Simulation summary

Q: What does HSE12s give for Cu10InSn (space group C2/m) (-2.4% (010) biaxial strain, out-of-plane dimension fixed)?
A: The calculated band gap is 0.00 eV.

Task: estimate the HSE06 result for chalcopyrite CuBS2 (+2.25% (100) biaxial strain, out-of-plane dimension fixed).
Answer: calculated band gap 2.94 eV
Experimentally, CuBS2 (I-42d) has an optical gap of 3.61 eV (at an unstated temperature, by diffuse reflectance, on a powder).

Task: estimate the PBEsol result for HfNb5 (space group Cmmm).
Answer: calculated band gap 0.00 eV

Task: estimate the rVV10 result for In2Al4Se5S (space group Cm).
Answer: calculated band gap 1.14 eV

Task: estimate the LDA+SOC result for CuAuAl2S4 (space group I-4).
Answer: calculated band gap 1.12 eV

Task: estimate the HSE06 result for MgRhCu2 (space group P4/mmm).
Answer: calculated band gap 0.00 eV

Task: estimate the HSE06 result for RbScO2 (space group P63/mmc) (P = 1.5 GPa).
Answer: calculated band gap 5.10 eV

Q: What does r2SCAN+SOC give for Zr3Ti5N4 (space group Imm2)?
A: The calculated band gap is 0.00 eV.

Task: estimate the HSE06 result for HfNb3Si2C6 (space group P3m1).
Answer: calculated band gap 0.00 eV

Q: What does HSEsol give for Ga2B2P3Sb (space group R3m)?
A: The calculated band gap is 1.14 eV.

Q: What does M06-SX give for MgSn2WO6 (space group R3)?
A: The calculated band gap is 2.94 eV.

Task: estimate the HSE06 result for CaAlLaAg (space group P4mm).
Answer: calculated band gap 0.00 eV

Q: What does r2SCAN give for RbCuS (space group I4/mmm) (initialized in the I4/mmm phase)?
A: The calculated band gap is 1.84 eV.

Q: What does MVS give for ZrTiV2O8 (space group P1)?
A: The calculated band gap is 0.00 eV.

Task: estimate the PBEsol result for ordered Sn0.375Ge0.625 (space group R3m).
Answer: calculated band gap 0.00 eV

Task: estimate the PBEsol+DMFT result for Pb2MgCrO6 (space group I4/m).
Answer: calculated band gap 0.00 eV